Relaxed structures from a DFT study of Co on Hf's site in HfO2 (Pca21)

They can include metastable forms and reference structures, such as a clean host or a free molecule. Learned potentials proposed many of the starting structures, and made any amorphous part.

A periodic cell (CoHf31O64, charge -2, atomic moments summing to 3 μB), relaxed in r2SCAN with forces of up to 0.22 eV/Å left:
96
Lattice="10.4923 0 0 5.2462 -10.0601 0 5.2462 0 -10.1175" pbc="T T T"
Hf 18.579 -6.252 -10.109
Hf 13.264 -6.225 -10.114
Hf 15.919 -3.876 -10.102
Hf 10.654 -3.845 -10.109
Hf 13.301 -1.162 -10.112
Co 10.723 -8.825 -9.998
O 14.512 -9.879 -8.865
O 19.742 -9.873 -8.868
O 11.88 -0.209 -8.865
O 11.913 -5.216 -8.846
O 17.157 -5.238 -8.844
O 9.29 -4.842 -8.843
O 14.537 -4.844 -8.837
O 6.67 -0.245 -8.794
O 16.444 -7.905 -8.305
O 8.567 -7.192 -8.273
O 13.832 -7.219 -8.319
O 5.945 -2.87 -8.297
O 11.202 -2.863 -8.298
O 8.576 -2.192 -8.302
O 13.825 -2.185 -8.293
O 11.228 -7.871 -8.193
Hf 12.911 -8.895 -7.591
Hf 18.211 -8.914 -7.622
Hf 10.322 -6.216 -7.571
Hf 15.57 -6.217 -7.59
Hf 7.688 -3.865 -7.583
Hf 12.948 -3.861 -7.577
Hf 10.304 -1.179 -7.602
Hf 5.075 -1.139 -7.624
O 9.086 -9.871 -6.327
O 14.331 -9.887 -6.339
O 6.443 -5.228 -6.313
O 11.698 -5.221 -6.31
O 14.321 -4.851 -6.312
O 9.065 -4.842 -6.303
O 6.449 -0.198 -6.298
O 11.717 -0.209 -6.344
O 7.182 -7.9 -5.795
O 15.04 -7.215 -5.79
O 7.169 -2.865 -5.772
O 12.418 -2.868 -5.762
O 4.546 -2.181 -5.772
O 9.799 -2.181 -5.788
O 12.438 -7.909 -5.728
O 9.803 -7.197 -5.748
Hf 15.928 -8.903 -5.083
Hf 8.054 -1.182 -5.053
Hf 13.304 -1.178 -5.056
Hf 10.673 -8.889 -5.042
Hf 8.041 -6.223 -5.04
Hf 13.305 -6.216 -5.037
Hf 5.42 -3.861 -5.04
Hf 10.666 -3.854 -5.035
O 9.295 -9.893 -3.799
O 14.548 -9.874 -3.822
O 6.694 -5.205 -3.786
O 11.92 -5.225 -3.788
O 9.304 -4.857 -3.781
O 14.551 -4.865 -3.772
O 6.676 -0.2 -3.781
O 11.905 -0.19 -3.812
O 5.949 -7.877 -3.307
O 8.577 -7.222 -3.251
O 8.587 -2.199 -3.28
O 11.184 -7.9 -3.235
O 13.812 -7.215 -3.242
O 5.947 -2.852 -3.245
O 11.193 -2.862 -3.229
O 3.321 -2.186 -3.247
Hf 7.64 -8.885 -2.485
Hf 12.951 -8.905 -2.514
Hf 5.072 -6.263 -2.458
Hf 10.315 -6.22 -2.518
Hf 7.7 -3.85 -2.517
Hf 12.938 -3.865 -2.51
Hf 5.064 -1.175 -2.517
Hf 10.326 -1.142 -2.48
O 14.218 -10 -1.352
O 9.073 -9.858 -1.267
O 6.435 -5.186 -1.258
O 11.697 -5.234 -1.263
O 9.06 -4.858 -1.259
O 1.253 -0.239 -1.272
O 6.406 -0.185 -1.261
O 3.821 -4.835 -1.249
O 7.169 -7.827 -0.787
O 12.403 -7.91 -0.706
O 4.523 -7.211 -0.72
O 9.798 -7.197 -0.711
O 1.924 -2.883 -0.697
O 7.153 -2.845 -0.723
O 4.524 -2.17 -0.717
O 9.788 -2.213 -0.708
Hf 10.648 -8.892 -0.002
Hf 2.748 -1.146 -0.007

A periodic cell (CoHf31O64, atomic moments summing to 1 μB), relaxed in r2SCAN with forces of up to 0.21 eV/Å left:
96
Lattice="10.4923 0 0 5.2462 -10.0601 0 5.2462 0 -10.1175" pbc="T T T"
Hf 15.893 -8.877 -10.105
Hf 18.536 -6.267 -10.056
Hf 13.29 -6.179 -10.079
Hf 10.673 -3.859 -10.106
Hf 8.016 -1.183 -10.102
Co 10.912 -8.776 -9.919
O 19.873 -9.807 -8.975
O 14.549 -9.871 -8.862
O 11.936 -0.164 -8.851
O 6.667 -0.082 -8.893
O 11.929 -5.196 -8.819
O 17.184 -5.211 -8.842
O 9.306 -4.824 -8.827
O 14.551 -4.827 -8.831
O 11.202 -7.865 -8.298
O 16.469 -7.858 -8.328
O 8.587 -7.169 -8.261
O 13.844 -7.186 -8.29
O 5.985 -2.809 -8.346
O 11.217 -2.83 -8.333
O 8.568 -2.145 -8.313
O 13.835 -2.132 -8.291
Hf 12.976 -8.862 -7.575
Hf 18.225 -8.873 -7.609
Hf 15.582 -6.197 -7.561
Hf 7.7 -3.841 -7.567
Hf 12.954 -3.822 -7.554
Hf 10.341 -1.161 -7.589
Hf 5.08 -1.119 -7.648
Hf 10.325 -6.168 -7.545
O 9.097 -9.861 -6.365
O 6.475 -0.184 -6.359
O 14.343 -9.864 -6.346
O 6.444 -5.2 -6.308
O 11.697 -5.191 -6.294
O 9.065 -4.843 -6.303
O 14.315 -4.839 -6.298
O 11.722 -0.188 -6.319
O 7.176 -7.884 -5.802
O 12.409 -7.869 -5.794
O 9.792 -7.2 -5.758
O 15.038 -7.211 -5.776
O 7.16 -2.854 -5.781
O 12.405 -2.84 -5.774
O 4.545 -2.161 -5.8
O 9.793 -2.179 -5.821
Hf 10.666 -8.896 -5.064
Hf 15.926 -8.894 -5.063
Hf 8.058 -1.174 -5.071
Hf 13.305 -1.166 -5.059
Hf 8.037 -6.217 -5.034
Hf 13.302 -6.203 -5.026
Hf 5.41 -3.831 -5.039
Hf 10.662 -3.83 -5.014
O 9.278 -9.873 -3.807
O 14.54 -9.875 -3.843
O 6.665 -5.223 -3.773
O 11.924 -5.225 -3.777
O 9.296 -4.872 -3.784
O 14.553 -4.863 -3.763
O 6.656 -0.207 -3.813
O 11.914 -0.212 -3.751
O 5.959 -7.881 -3.289
O 11.174 -7.886 -3.273
O 3.328 -2.21 -3.283
O 8.595 -2.227 -3.327
O 8.542 -7.211 -3.212
O 13.837 -7.222 -3.22
O 5.952 -2.859 -3.243
O 11.199 -2.872 -3.224
Hf 7.636 -8.886 -2.477
Hf 12.918 -8.908 -2.54
Hf 5.107 -6.245 -2.507
Hf 10.312 -6.217 -2.52
Hf 7.704 -3.853 -2.527
Hf 12.943 -3.878 -2.51
Hf 5.042 -1.185 -2.532
Hf 10.277 -1.15 -2.485
O 8.839 -0.039 -1.435
O 8.985 -9.93 -1.273
O 9.066 -4.851 -1.252
O 6.323 -0.165 -1.258
O 6.45 -5.244 -1.235
O 11.687 -5.23 -1.247
O 3.829 -4.983 -1.226
O 1.031 -0.024 -1.204
O 1.907 -2.834 -0.754
O 12.418 -7.892 -0.728
O 9.752 -7.226 -0.731
O 7.149 -2.855 -0.745
O 4.5 -2.229 -0.743
O 9.775 -2.218 -0.72
O 7.169 -7.91 -0.608
O 4.665 -7.447 -0.63
Hf 10.669 -3.859 0
Hf 8.03 -1.174 -0.008

A periodic cell (CoHf31O64, atomic moments summing to 2.9 μB), relaxed in r2SCAN with forces of up to 0.13 eV/Å left:
96
Lattice="10.4923 0 0 5.2462 -10.0601 0 5.2462 0 -10.1175" pbc="T T T"
Hf 13.284 -6.197 -10.075
Hf 10.662 -3.873 -10.11
Hf 15.903 -3.864 -10.114
Hf 18.481 -6.233 -10.039
Co 10.815 -8.741 -9.906
O 19.857 -9.792 -8.979
O 14.536 -9.879 -8.876
O 11.938 -0.164 -8.872
O 6.644 -0.077 -8.904
O 11.911 -5.204 -8.825
O 17.151 -5.212 -8.832
O 9.28 -4.822 -8.843
O 14.53 -4.834 -8.837
O 16.451 -7.866 -8.325
O 13.836 -7.185 -8.278
O 5.962 -2.821 -8.329
O 11.206 -2.841 -8.338
O 8.549 -2.136 -8.3
O 13.831 -2.121 -8.307
O 8.562 -7.156 -8.245
O 11.215 -7.858 -8.114
Hf 5.086 -1.115 -7.652
Hf 12.961 -8.86 -7.565
Hf 18.201 -8.865 -7.604
Hf 15.573 -6.198 -7.556
Hf 7.699 -3.832 -7.571
Hf 12.95 -3.824 -7.569
Hf 10.328 -1.165 -7.601
Hf 10.313 -6.167 -7.531
O 9.097 -9.857 -6.38
O 6.479 -0.197 -6.357
O 11.717 -0.184 -6.351
O 14.351 -9.864 -6.347
O 6.446 -5.201 -6.309
O 11.701 -5.199 -6.292
O 9.064 -4.834 -6.3
O 14.312 -4.835 -6.309
O 7.168 -7.887 -5.79
O 15.046 -7.191 -5.754
O 7.159 -2.858 -5.776
O 12.401 -2.843 -5.784
O 4.544 -2.157 -5.809
O 9.796 -2.178 -5.81
O 12.445 -7.909 -5.709
O 9.792 -7.184 -5.716
Hf 10.673 -8.892 -5.066
Hf 15.918 -8.902 -5.07
Hf 5.408 -3.826 -5.061
Hf 8.058 -1.175 -5.075
Hf 13.3 -1.165 -5.083
Hf 8.037 -6.22 -5.031
Hf 13.291 -6.203 -5.025
Hf 10.661 -3.84 -5.015
O 9.272 -9.887 -3.821
O 14.532 -9.88 -3.844
O 6.652 -5.233 -3.775
O 11.921 -5.228 -3.767
O 9.29 -4.877 -3.78
O 14.548 -4.853 -3.782
O 6.652 -0.217 -3.816
O 11.902 -0.192 -3.829
O 3.324 -2.205 -3.282
O 8.595 -2.234 -3.319
O 5.949 -7.908 -3.238
O 11.173 -7.908 -3.243
O 8.533 -7.224 -3.197
O 13.845 -7.215 -3.2
O 5.95 -2.874 -3.246
O 11.208 -2.88 -3.219
Hf 5.107 -6.207 -2.572
Hf 7.647 -8.946 -2.501
Hf 12.935 -8.921 -2.548
Hf 10.299 -6.234 -2.514
Hf 7.709 -3.857 -2.529
Hf 12.943 -3.876 -2.497
Hf 5.057 -1.187 -2.545
Hf 10.31 -1.152 -2.5
O 8.919 0 -1.418
O 9.068 -9.893 -1.278
O 9.051 -4.866 -1.251
O 1.253 -0.285 -1.3
O 6.381 -0.195 -1.27
O 6.433 -5.292 -1.23
O 11.67 -5.251 -1.24
O 3.831 -5.028 -1.244
O 4.497 -2.236 -0.762
O 12.433 -7.9 -0.719
O 9.741 -7.233 -0.708
O 1.942 -2.92 -0.694
O 7.148 -2.877 -0.742
O 9.778 -2.221 -0.731
O 7.141 -7.977 -0.576
O 4.633 -7.483 -0.541
Hf 10.656 -8.906 -0.004
Hf 2.763 -1.168 -0.03
Hf 8.035 -1.172 -0.038

A periodic cell (CoHf31O64, atomic moments summing to 4.8 μB), relaxed in r2SCAN with forces of up to 0.16 eV/Å left:
96
Lattice="10.4923 0 0 5.2462 -10.0601 0 5.2462 0 -10.1175" pbc="T T T"
Hf 15.9 -8.899 -10.114
Hf 13.293 -6.196 -10.093
Hf 18.497 -6.218 -10.068
Hf 10.663 -3.857 -10.114
Hf 15.905 -3.863 -10.108
Hf 8.003 -1.16 -10.109
Co 10.792 -8.693 -9.96
O 14.548 -9.884 -8.859
O 19.814 -9.84 -8.932
O 11.92 -0.185 -8.858
O 11.906 -5.227 -8.828
O 17.156 -5.222 -8.837
O 14.533 -4.853 -8.838
O 9.284 -4.833 -8.845
O 6.691 -0.177 -8.816
O 11.2 -7.874 -8.312
O 16.452 -7.88 -8.314
O 8.582 -7.181 -8.273
O 13.811 -7.22 -8.302
O 5.959 -2.851 -8.313
O 11.21 -2.861 -8.321
O 8.578 -2.17 -8.298
O 13.834 -2.158 -8.298
Hf 12.98 -8.922 -7.566
Hf 18.212 -8.892 -7.608
Hf 15.567 -6.213 -7.562
Hf 7.691 -3.84 -7.573
Hf 12.951 -3.84 -7.567
Hf 10.335 -1.185 -7.591
Hf 5.088 -1.132 -7.638
Hf 10.301 -6.146 -7.546
O 9.093 -9.869 -6.357
O 14.342 -9.888 -6.335
O 6.438 -5.217 -6.313
O 11.692 -5.202 -6.296
O 9.065 -4.851 -6.314
O 14.308 -4.855 -6.309
O 6.459 -0.187 -6.322
O 11.718 -0.197 -6.328
O 7.171 -7.895 -5.788
O 12.409 -7.889 -5.782
O 9.792 -7.208 -5.772
O 15.029 -7.219 -5.773
O 7.164 -2.867 -5.771
O 12.408 -2.855 -5.773
O 4.543 -2.169 -5.793
O 9.795 -2.184 -5.794
Hf 15.927 -8.904 -5.06
Hf 5.409 -3.841 -5.053
Hf 8.052 -1.188 -5.05
Hf 13.301 -1.174 -5.064
Hf 10.664 -8.898 -5.049
Hf 8.037 -6.224 -5.039
Hf 13.284 -6.214 -5.035
Hf 10.664 -3.839 -5.011
O 9.28 -9.888 -3.804
O 14.539 -9.881 -3.828
O 6.661 -5.229 -3.78
O 11.921 -5.225 -3.773
O 9.29 -4.87 -3.787
O 14.543 -4.857 -3.784
O 6.66 -0.21 -3.796
O 11.908 -0.204 -3.781
O 5.958 -7.889 -3.265
O 11.189 -7.893 -3.256
O 3.327 -2.2 -3.264
O 8.591 -2.217 -3.29
O 8.563 -7.222 -3.231
O 13.835 -7.218 -3.22
O 5.949 -2.869 -3.243
O 11.2 -2.871 -3.218
Hf 5.093 -6.212 -2.555
Hf 7.665 -8.909 -2.498
Hf 12.938 -8.92 -2.534
Hf 10.314 -6.221 -2.518
Hf 7.702 -3.857 -2.526
Hf 12.942 -3.866 -2.502
Hf 5.059 -1.187 -2.524
Hf 10.307 -1.148 -2.482
O 14.183 -10.029 -1.381
O 9.048 -9.894 -1.264
O 9.062 -4.857 -1.257
O 6.386 -0.182 -1.261
O 6.435 -5.264 -1.239
O 11.685 -5.233 -1.246
O 3.828 -4.949 -1.248
O 1.18 -0.168 -1.225
O 7.171 -7.903 -0.685
O 12.435 -7.896 -0.713
O 4.585 -7.364 -0.651
O 9.779 -7.217 -0.713
O 1.921 -2.873 -0.71
O 7.152 -2.872 -0.731
O 4.51 -2.212 -0.736
O 9.781 -2.211 -0.714
Hf 8.044 -1.17 -0.008

A periodic cell (CoHf31O64, charge +2, atomic moments summing to 1 μB), relaxed in r2SCAN with forces of up to 0.53 eV/Å left:
96
Lattice="10.4923 0 0 5.2462 -10.0601 0 5.2462 0 -10.1175" pbc="T T T"
Hf 15.939 -8.873 -10.074
Hf 13.286 -6.241 -10.104
Hf 10.696 -3.914 -10.092
Hf 18.53 -6.242 -10.048
Hf 8.151 -1.312 -9.975
Hf 13.252 -1.249 -10.045
Co 10.763 -8.688 -9.861
O 6.664 -0.076 -9.073
O 19.851 -9.752 -8.91
O 14.544 -4.845 -8.856
O 14.611 -9.915 -8.84
O 11.929 -5.237 -8.839
O 17.156 -5.19 -8.846
O 9.291 -4.813 -8.827
O 11.972 -0.172 -8.794
O 16.491 -7.851 -8.351
O 6.037 -2.773 -8.389
O 11.232 -7.881 -8.269
O 13.871 -7.224 -8.336
O 11.258 -2.84 -8.333
O 13.874 -2.158 -8.317
O 8.563 -7.143 -8.225
O 8.643 -2.177 -8.21
Hf 5.098 -1.117 -7.655
Hf 13.005 -8.901 -7.623
Hf 18.237 -8.849 -7.551
Hf 10.324 -6.175 -7.565
Hf 15.589 -6.191 -7.572
Hf 12.969 -3.864 -7.569
Hf 7.697 -3.873 -7.547
Hf 10.412 -1.175 -7.509
O 6.5 -0.194 -6.427
O 9.109 -9.875 -6.344
O 14.355 -9.869 -6.333
O 6.461 -5.2 -6.315
O 11.73 -5.216 -6.325
O 14.337 -4.853 -6.314
O 9.1 -4.831 -6.31
O 11.735 -0.176 -6.219
O 7.172 -7.881 -5.761
O 12.43 -7.9 -5.814
O 9.796 -7.198 -5.781
O 15.049 -7.221 -5.79
O 7.165 -2.859 -5.774
O 12.418 -2.839 -5.806
O 4.553 -2.157 -5.816
O 9.821 -2.162 -5.734
Hf 10.671 -8.899 -5.113
Hf 8.047 -6.192 -5.062
Hf 13.309 -6.221 -5.059
Hf 10.686 -3.874 -5.066
Hf 8.046 -1.165 -5.094
Hf 15.91 -8.871 -5.004
Hf 5.412 -3.823 -5.033
Hf 13.317 -1.179 -5.028
O 9.297 -9.855 -3.797
O 14.521 -9.895 -3.795
O 6.669 -5.228 -3.78
O 11.938 -5.243 -3.791
O 14.559 -4.877 -3.776
O 9.306 -4.848 -3.788
O 6.642 -0.199 -3.842
O 11.931 -0.233 -3.572
O 5.999 -7.862 -3.264
O 11.199 -7.869 -3.313
O 8.596 -7.183 -3.269
O 11.231 -2.911 -3.281
O 3.377 -2.24 -3.306
O 8.575 -2.213 -3.295
O 13.867 -7.234 -3.242
O 5.967 -2.863 -3.227
Hf 12.86 -8.845 -2.606
Hf 10.256 -1.317 -2.607
Hf 7.748 -8.799 -2.531
Hf 5.107 -6.226 -2.516
Hf 10.342 -6.182 -2.531
Hf 7.7 -3.891 -2.525
Hf 12.976 -3.896 -2.529
Hf 5.041 -1.196 -2.521
O 8.863 -10.035 -1.276
O 14.173 -9.948 -1.29
O 11.691 -5.187 -1.25
O 9.079 -4.888 -1.255
O 6.414 -0.173 -1.259
O 15.63 -9.712 -1.208
O 6.474 -5.272 -1.25
O 3.831 -4.947 -1.237
O 12.399 -7.857 -0.773
O 9.704 -7.318 -0.804
O 1.876 -2.743 -0.824
O 9.763 -2.184 -0.765
O 7.087 -8.006 -0.664
O 7.177 -2.892 -0.72
O 4.561 -2.253 -0.715
O 4.615 -7.261 -0.495
Hf 10.666 -3.846 0

A periodic cell (CoHf31O64, charge +2, atomic moments summing to 2.9 μB), relaxed in r2SCAN with forces of up to 0.60 eV/Å left:
96
Lattice="10.4923 0 0 5.2462 -10.0601 0 5.2462 0 -10.1175" pbc="T T T"
Hf 15.941 -8.869 -10.074
Hf 18.517 -6.216 -10.057
Hf 10.7 -3.913 -10.098
Hf 15.908 -3.846 -10.115
Hf 8.154 -1.304 -9.975
Hf 13.248 -1.258 -10.022
Co 10.708 -8.64 -9.866
O 6.686 -0.105 -9.044
O 19.805 -9.831 -8.869
O 14.547 -4.857 -8.856
O 14.617 -9.916 -8.836
O 11.921 -5.252 -8.843
O 17.157 -5.194 -8.848
O 9.284 -4.815 -8.835
O 11.957 -0.183 -8.787
O 6.033 -2.787 -8.382
O 11.212 -7.886 -8.28
O 16.495 -7.859 -8.344
O 13.865 -7.237 -8.343
O 11.256 -2.85 -8.33
O 13.876 -2.197 -8.313
O 8.572 -7.161 -8.25
O 8.646 -2.182 -8.211
Hf 13.01 -8.92 -7.63
Hf 18.237 -8.863 -7.55
Hf 10.311 -6.162 -7.563
Hf 15.585 -6.202 -7.574
Hf 12.964 -3.883 -7.571
Hf 5.093 -1.135 -7.636
Hf 7.693 -3.869 -7.549
Hf 10.411 -1.183 -7.509
O 6.495 -0.191 -6.416
O 9.107 -9.876 -6.324
O 14.351 -9.873 -6.331
O 6.46 -5.203 -6.321
O 11.723 -5.22 -6.322
O 14.333 -4.863 -6.317
O 9.098 -4.833 -6.317
O 11.734 -0.181 -6.216
O 7.176 -7.883 -5.757
O 12.421 -7.897 -5.831
O 9.793 -7.202 -5.793
O 15.044 -7.225 -5.789
O 7.164 -2.858 -5.775
O 12.42 -2.844 -5.802
O 4.548 -2.16 -5.807
O 9.818 -2.163 -5.729
Hf 10.667 -8.901 -5.108
Hf 8.049 -6.195 -5.062
Hf 13.303 -6.225 -5.062
Hf 10.687 -3.87 -5.066
Hf 8.043 -1.165 -5.09
Hf 15.916 -8.871 -5.002
Hf 5.413 -3.825 -5.039
Hf 13.311 -1.18 -5.018
O 9.3 -9.854 -3.789
O 14.52 -9.89 -3.788
O 6.668 -5.222 -3.79
O 11.938 -5.237 -3.79
O 14.555 -4.868 -3.786
O 9.304 -4.839 -3.795
O 6.645 -0.197 -3.839
O 11.925 -0.233 -3.564
O 6 -7.855 -3.268
O 11.206 -7.862 -3.316
O 8.613 -7.175 -3.276
O 11.226 -2.906 -3.278
O 3.376 -2.233 -3.297
O 8.575 -2.209 -3.291
O 13.869 -7.228 -3.245
O 5.966 -2.861 -3.229
Hf 12.858 -8.841 -2.605
Hf 10.253 -1.315 -2.602
Hf 7.757 -8.786 -2.532
Hf 5.112 -6.208 -2.543
Hf 10.35 -6.173 -2.535
Hf 7.7 -3.89 -2.528
Hf 12.977 -3.885 -2.529
Hf 5.046 -1.191 -2.513
O 8.875 -10.028 -1.273
O 14.153 -9.949 -1.278
O 6.473 -5.271 -1.259
O 9.085 -4.878 -1.262
O 6.417 -0.165 -1.258
O 15.602 -9.696 -1.187
O 11.7 -5.179 -1.249
O 3.835 -4.928 -1.247
O 12.424 -7.857 -0.766
O 9.758 -7.287 -0.796
O 1.875 -2.737 -0.821
O 9.768 -2.176 -0.76
O 7.162 -7.978 -0.708
O 7.181 -2.9 -0.72
O 4.571 -2.249 -0.712
O 4.625 -7.227 -0.531
Hf 8.049 -6.249 -0.003

A periodic cell (CoHf31O64, charge -5), relaxed in r2SCAN with forces of up to 0.22 eV/Å left:
96
Lattice="10.4923 0 0 5.2462 -10.0601 0 5.2462 0 -10.1175" pbc="T T T"
Hf 15.878 -3.904 -10.105
Hf 10.624 -3.8 -10.093
Hf 13.306 -1.128 -10.111
Hf 13.139 -6.367 -9.936
Co 11.354 -7.842 -9.693
O 14.481 -9.897 -8.919
O 9.259 -4.829 -8.866
O 11.82 -0.208 -8.914
O 19.629 -9.934 -8.829
O 17.133 -5.249 -8.848
O 11.909 -5.082 -8.8
O 14.524 -4.864 -8.819
O 6.66 -0.429 -8.764
O 16.414 -7.922 -8.312
O 8.521 -7.158 -8.259
O 5.914 -2.928 -8.266
O 11.212 -2.822 -8.28
O 8.598 -2.229 -8.323
O 13.836 -2.226 -8.314
O 13.836 -7.149 -8.092
O 11.02 -8.072 -7.857
Hf 12.834 -8.901 -7.692
Hf 18.225 -8.93 -7.671
Hf 5.075 -1.12 -7.661
Hf 10.343 -6.225 -7.612
Hf 15.584 -6.208 -7.573
Hf 7.681 -3.865 -7.605
Hf 12.974 -3.856 -7.554
Hf 10.278 -1.17 -7.639
O 14.335 -9.895 -6.395
O 11.746 -0.237 -6.417
O 9.102 -9.866 -6.327
O 6.465 -5.235 -6.299
O 11.72 -5.247 -6.294
O 9.085 -4.837 -6.331
O 14.351 -4.835 -6.283
O 6.46 -0.225 -6.286
O 7.194 -7.92 -5.839
O 15.076 -7.195 -5.758
O 7.179 -2.875 -5.779
O 4.547 -2.198 -5.778
O 9.808 -2.182 -5.789
O 9.809 -7.161 -5.722
O 12.419 -2.881 -5.741
O 12.472 -7.937 -5.643
Hf 15.913 -8.934 -5.17
Hf 10.688 -8.865 -5.085
Hf 8.055 -6.234 -5.069
Hf 8.05 -1.174 -5.078
Hf 13.32 -1.185 -5.088
Hf 13.343 -6.23 -5.012
Hf 5.428 -3.879 -5.017
Hf 10.669 -3.876 -5.04
O 14.545 -9.891 -3.87
O 11.886 -0.213 -3.913
O 9.3 -9.914 -3.837
O 6.744 -5.203 -3.773
O 11.94 -5.227 -3.777
O 9.321 -4.884 -3.799
O 14.594 -4.89 -3.752
O 6.676 -0.198 -3.789
O 16.411 -7.922 -3.462
O 8.605 -7.265 -3.334
O 5.943 -2.831 -3.26
O 3.311 -2.197 -3.26
O 8.579 -2.224 -3.307
O 11.17 -7.904 -3.216
O 13.833 -7.219 -3.21
O 11.18 -2.88 -3.225
Hf 7.603 -8.917 -2.59
Hf 12.941 -8.896 -2.527
Hf 10.259 -6.231 -2.491
Hf 7.701 -3.858 -2.476
Hf 12.95 -3.884 -2.501
Hf 5.058 -1.163 -2.538
Hf 10.315 -1.149 -2.491
Hf 5.179 -6.378 -2.362
O 1.339 -0.326 -1.412
O 8.917 0 -1.427
O 9.05 -9.8 -1.308
O 6.966 -7.541 -1.272
O 11.682 -5.264 -1.261
O 6.366 -5.059 -1.252
O 9.077 -4.825 -1.275
O 6.37 -0.164 -1.289
O 3.803 -4.819 -1.242
O 12.364 -7.911 -0.708
O 4.451 -7.217 -0.718
O 9.71 -7.218 -0.687
O 1.907 -2.917 -0.678
O 7.134 -2.789 -0.727
O 9.795 -2.205 -0.705
O 4.497 -2.135 -0.74
Hf 2.688 -1.112 -0.051
Hf 10.608 -8.901 -0.031
Hf 13.33 -6.243 -0.003

A periodic cell (CoHf31O64, charge -4, atomic moments summing to 1.1 μB), relaxed in r2SCAN with forces of up to 0.22 eV/Å left:
96
Lattice="10.4923 0 0 5.2462 -10.0601 0 5.2462 0 -10.1175" pbc="T T T"
Hf 15.893 -3.901 -10.101
Hf 10.639 -3.828 -10.11
Hf 13.302 -1.139 -10.113
Hf 13.173 -6.28 -10.03
Co 11.06 -7.83 -9.678
O 14.483 -9.88 -8.896
O 17.141 -5.256 -8.857
O 9.251 -4.807 -8.869
O 11.828 -0.217 -8.899
O 19.641 -9.923 -8.831
O 11.932 -5.097 -8.809
O 14.534 -4.873 -8.835
O 6.682 -0.343 -8.767
O 16.416 -7.926 -8.304
O 8.534 -7.178 -8.274
O 5.927 -2.902 -8.286
O 11.205 -2.833 -8.293
O 8.588 -2.207 -8.303
O 13.842 -2.224 -8.324
O 13.794 -7.207 -8.236
O 11.123 -8.024 -7.831
Hf 18.216 -8.934 -7.661
Hf 5.075 -1.107 -7.667
Hf 12.881 -8.946 -7.601
Hf 10.33 -6.199 -7.6
Hf 15.573 -6.222 -7.597
Hf 7.679 -3.869 -7.61
Hf 12.971 -3.841 -7.557
Hf 10.288 -1.176 -7.628
O 14.336 -9.902 -6.361
O 11.735 -0.222 -6.394
O 9.102 -9.86 -6.323
O 6.446 -5.234 -6.323
O 11.715 -5.234 -6.297
O 9.069 -4.839 -6.326
O 14.338 -4.847 -6.313
O 6.459 -0.241 -6.271
O 7.184 -7.91 -5.825
O 15.048 -7.206 -5.793
O 7.173 -2.877 -5.778
O 4.538 -2.191 -5.799
O 9.805 -2.182 -5.786
O 9.803 -7.168 -5.709
O 12.414 -2.871 -5.746
O 12.479 -7.958 -5.637
Hf 10.682 -8.872 -5.067
Hf 15.923 -8.917 -5.13
Hf 8.049 -6.237 -5.059
Hf 5.424 -3.86 -5.056
Hf 8.052 -1.187 -5.052
Hf 13.314 -1.176 -5.076
Hf 13.3 -6.22 -5.046
Hf 10.661 -3.868 -5.035
O 11.889 -0.194 -3.891
O 9.304 -9.914 -3.822
O 14.55 -9.876 -3.847
O 6.707 -5.2 -3.796
O 11.922 -5.222 -3.785
O 9.304 -4.868 -3.787
O 14.558 -4.868 -3.794
O 6.683 -0.199 -3.775
O 5.943 -7.883 -3.398
O 8.587 -7.243 -3.295
O 13.802 -7.202 -3.263
O 5.937 -2.844 -3.266
O 3.315 -2.191 -3.259
O 8.58 -2.225 -3.301
O 11.168 -7.908 -3.209
O 11.181 -2.872 -3.228
Hf 7.627 -8.92 -2.55
Hf 12.958 -8.893 -2.517
Hf 5.09 -6.271 -2.501
Hf 10.276 -6.233 -2.498
Hf 7.695 -3.862 -2.502
Hf 12.929 -3.865 -2.505
Hf 5.07 -1.165 -2.525
Hf 10.321 -1.141 -2.477
O 1.356 -0.359 -1.396
O 8.927 -0.004 -1.41
O 9.08 -9.824 -1.287
O 11.682 -5.249 -1.27
O 6.387 -5.146 -1.267
O 9.036 -4.858 -1.261
O 3.816 -4.809 -1.267
O 6.389 -0.172 -1.277
O 7.129 -7.742 -1.025
O 4.455 -7.225 -0.865
O 12.386 -7.909 -0.702
O 9.758 -7.198 -0.68
O 1.919 -2.922 -0.673
O 7.133 -2.82 -0.739
O 4.509 -2.151 -0.729
O 9.79 -2.223 -0.714
Hf 10.627 -8.899 -0.024
Hf 13.364 -6.25 -0.009
Hf 2.711 -1.13 -0.038
